Simulation summary

With DFT-HSE06, we obtain for GaAlSb₂ (P-4m2, #115) a theoretical minimum vertical gap between the valence and conduction bands of 1.26 eV and a theoretical band gap including spin-orbit coupling of 0.87 eV.
Calculations on MgSi(BO3)2 (R-3) with HSE06+D3 yield a theoretical minimum vertical gap between the valence and conduction bands of 8.14 eV, a density of 3.52 g/cm3 and an energy relative to competing phases of 48 meV atom⁻¹.
With DFT-HSE06, we obtain for MnAlSi (Fdd2) a theoretical minimum vertical gap between the valence and conduction bands of 0.96 eV.
Calculations on GaN with DFT-HSE06 yield a theoretical minimum vertical gap between the valence and conduction bands of 3.21 eV, a theoretical band gap including spin-orbit coupling of 3.20 eV, a density of 6.11 g/cm3 and an energy relative to competing phases of -554 meV atom⁻¹. In the lab, it shows a band gap of 3.36 eV (300 K, direct), a band gap of 3.42 eV (direct) and a density of 6.15 g/cm³ (298 K).
Calculations on TiSnWO₆ (Pna2₁, #33) with r2SCANh yield a theoretical minimum vertical gap between the valence and conduction bands of 2.90 eV, a density of 6.29 g/cm3 and an energy relative to competing phases of 58 meV atom⁻¹.
With DFT-HSE06, we obtain for As₂TeSe₂ (C2/m, #12) a theoretical minimum vertical gap between the valence and conduction bands of 1.13 eV.
Calculations on GaS (R-3m, #166) with HSE06+D3 yield a theoretical minimum vertical gap between the valence and conduction bands of 2.58 eV, a density of 4.04 g/cm3 and an energy relative to competing phases of 6 meV atom⁻¹. Experiment gives GaS (3-layer polytype, R-3m) a band gap of 2.55 eV (film, room-temperature photoluminescence). Experiment gives GaS (P63/mmc) a density of 3.86 g/cm³ (298 K).
With DFT-HSE06, we obtain for B3 BeS a theoretical minimum vertical gap between the valence and conduction bands of 6.81 eV, a density of 2.38 g/cm3 and an energy relative to competing phases of -1197 meV atom⁻¹. When it is measured, the density is 2.36 g/cm³ (cubic, 298 K).
With DFT-r2SCAN, we obtain for AgGeSbSe₃ (Cc, #9) a theoretical minimum vertical gap between the valence and conduction bands of 1.05 eV.
With DFT-HSE06, we obtain for K2Te2 (Pbam) a theoretical minimum vertical gap between the valence and conduction bands of 1.58 eV and a theoretical band gap including spin-orbit coupling of 1.44 eV.
Calculations on Cs₃SbF₆ (R3, #146) with DFT-HSE06 yield a theoretical minimum vertical gap between the valence and conduction bands of 6.01 eV.
With DFT-HSE06, we obtain for TaOCl₃ (P6₃/m, #176) a theoretical minimum vertical gap between the valence and conduction bands of 4.43 eV.
With DFT-HSE06, we obtain for KZn₂ScO₄ (R-3m, #166) a theoretical minimum vertical gap between the valence and conduction bands of 3.97 eV.
With HSE06+D3, we obtain for B3P2S (R-3m) a theoretical minimum vertical gap between the valence and conduction bands of 1.68 eV, a density of 2.92 g/cm3 and an energy relative to competing phases of 90 meV atom⁻¹.
Calculations on Mg3Al3N5 (R3m) with DFT-HSE06 yield a theoretical minimum vertical gap between the valence and conduction bands of 3.37 eV.
With DFT-HSE06, we obtain for MgZnO2 (P3m1) a theoretical minimum vertical gap between the valence and conduction bands of 3.54 eV. In experiments on MgZnO2 (alloy, P63mc), the band gap is 4.5 eV (film).